Calculated properties

Crystal & Symmetry & Case & Functional & Remark & Result & expt. \\
\hline
Ba$_2$ZrSnO$_6$ & No. 123 & Sr$_{\mathrm{Ba}}$ defect, site fraction 1/6 & DFT-PBEsol & - & substitution energy 0.3 eV & - \\
LiBC5 & Amm2 & (010) surface, 15.3 Å film & RPBE & - & electron affinity 5.1 eV & - \\
ZrHfO$_4$(001) surface & No. 13 & 10.6 Å thick & DFT-PBEsol & - & surface energy 1.3 J/m² & - \\
Nb$_3$N$_5$(001) surface & No. 63 & 15.5 Å thick & PW91 & doubtful: it includes the strain energy of another functional's geometry & surface energy 1.4 J/m² & - \\
Si$_3$Ge$_2$Sn & No. 44 & neutral V$_{\mathrm{Si}}$ defect (site 3 of 3), pure-element reservoirs, 30-atom supercell & DFT-r2SCAN & doubtful: it includes the strain energy of another functional's geometry & defect formation energy 1.3 eV & - \\
BiInAsSb & No. 160 & neutral As$_{\mathrm{In}}$ defect, 28-atom supercell & DFT-PBEsol & - & mean outward shift of the defect site's first shell of neighbours -0.077 Å; largest shift of a host atom 0.158 Å & - \\
alpha-SnO & P4/nmm & - & r2SCAN+rVV10 & - & energy of formation -1.5 eV per atom & formation enthalpy = -68.4 kcal/mol, or -1.48 eV/atom (single crystal, 298 K) \\
PdGa$_2$Al$_2$Ge & No. 160 & neutral Ga$_{\mathrm{Al}}$ defect (10-fold site), pure-element reservoirs, 24-atom supercell & PET-OMAD-S (machine-learned potential) & - & defect formation energy 0.2 eV & - \\
Bi$_2$InSbTe$_6$ & No. 8 & - & DFT (LDA) & doubtful: the gap is so narrow that the bands may be inverted & hole mass (harmonic mean over directions) 0.312 m_e & - \\
PbBi$_2$Te$_4$ & No. 160 & neutral Cu$_{\mathrm{i}}$ defect, pure-element reservoirs, 28-atom supercell & BLYP & doubtful: it includes the strain energy of another functional's geometry & defect formation energy 1.0 eV & - \\
anti-CdI2-type disilver fluoride(11-20) surface & - & 7.6 Å thick & PET-MAD-S 1.6 (machine-learned potential) & - & surface energy 0.8 J/m² & - \\
Pb6SeTe5 & P-3m1 & (10-10) surface, 3.9 Å film & MACE-MPA-0 (machine-learned potential) & - & surface energy 0.3 J/m² & - \\
MoReS$_4$ & No. 51 & 2D slab, layer count 2 & PBE+D3(BJ) & - & density of states within about 0.2 eV of the Fermi level 0.471 states/eV per atom & - \\
trigonal dititanium carbide(11-20) surface & No. 166 & 6.2 Å thick & DFT-PBE & - & work function 3.1 eV & - \\
HfSnO$_4$(110) surface & No. 109 & 7.2 Å thick & HSE06@PBE & - & ionization potential 9.0 eV & - \\
GeBiSbTe4 & P2_1/m & - & HSE06@PBE & - & theoretical band gap 0.7 eV & GeBiSbTe4 (trigonal, R-3m): band gap = 0.2 eV \\
dhcp aluminium & - & neutral N$_{\mathrm{i}}$ defect, 48-atom supercell & DFT-PBEsol & - & density of states within about 0.4 eV of the Fermi level 0.373 states/eV per atom & - \\
MnP-type tungsten monophosphide(100) surface & No. 62 & 8.5 Å thick & DFT-PBEsol & - & mean distance to the nearest neighbour 2.435 Å; distance between the film's outermost nuclei 7.415 Å; shortest distance between two atoms 2.403 Å & - \\
K2Zn6O7 & P42/mnm & (100) surface, 10.8 Å film & PBEsol+D3 & - & surface energy 1.1 J/m² & - \\
CuSn4 & Ccce & (010) surface, 18.1 Å film & DFT-PBE & - & surface energy 0.4 J/m² & - \\
RhAl$_3$(111) surface & No. 221 & 8.9 Å thick & DFT-PBEsol & - & surface energy 0.8 J/m² & - \\
TiAl$_4$ & - & (100)-oriented slab, ≈11-Å-thick layer, film plane {210} in the underlying cubic frame & DFT-r2SCAN & - & work function 4.5 eV & - \\
HfTiO4 & C2/m & (100) surface, 15.4 Å film & DFT-PBE & - & mean distance to the nearest neighbour 1.951 Å; distance between the film's outermost nuclei 13.74 Å; shortest distance between two atoms 1.872 Å & - \\
CdSnS$_2$ & No. 160 & 2D slab, number of layers: 1 & rev-vdW-DF2 & - & cleavage energy 0.3 J/m² & - \\
ScCl3 & R-3 & sheet, 4 layers & r2SCAN+rVV10 & - & hole mass (harmonic mean over directions) 4.736 m_e & - \\
Nb$_2$VC$_3$ & No. 71 & - & DFT-r2SCAN & - & density of states within about 0.4 eV of the Fermi level 0.446 states/eV per atom & - \\
In$_2$PAs(11-20) surface & No. 160 & 4.3 Å thick & DFT (LDA) & - & electron affinity 3.7 eV & - \\
Mg$_3$Zn$_3$Te$_5$Se & No. 157 & - & DFT-PBEsol & - & hole mass (harmonic mean over directions) 0.324 m_e; shear modulus (Hill average) 15.76 GPa; Young's modulus (Hill average) 42.18 GPa; highest zone-centre vibration of the computed cell 288.8 cm⁻¹; energy of mixing from MgZnTe2 and MgZnSe2 in the P3m1 structure 23.09 meV/atom; Poisson's ratio (Hill average) 0.338 & - \\
WMoGeSi$_3$ & No. 38 & - & DFT (LDA) & doubtful: it includes the strain energy of another functional's geometry & energy of formation -0.4 eV per atom & - \\
MgSn$_2$O$_3$(010) surface & No. 11 & 8.0 Å thick & PBE0@PBE & - & electron affinity 2.6 eV & - \\
LiScTe2 & R3m & - & SevenNet-0 (machine-learned potential) & - & volume 34 Å³ per atom & - \\
beta-tin(IV) nitride & - & - & DFT-PBEsol & - & elastic constant C44 33.37 GPa; Poisson's ratio (Hill average) 0.371; Vickers hardness (empirical estimate) 4.849 GPa; longitudinal speed of sound in a polycrystal 5.148 km/s; transverse speed of sound in a polycrystal 2.333 km/s; elastic Debye temperature 307.2 K & Sn3N4 (Fd-3m): Vickers hardness = 11 GPa (load 1 N) \\